| crystal | symmetry | system | theory | remark | result | observed |
|---|---|---|---|---|---|---|
| Cu3AsS3Se | Ama2 | - | vdW-DF2 | doubtful: it includes the strain energy of another functional's geometry | E_f -0.20 eV atom⁻¹ | - |
| orthorhombic Mn3P | #63 | -0.8% [010] uniaxial strain | PBEsol | - | atomic volume 11.0 Å³/atom | unstrained Mn3P (I-4): volume = 12.13 Å³/atom (diffraction) |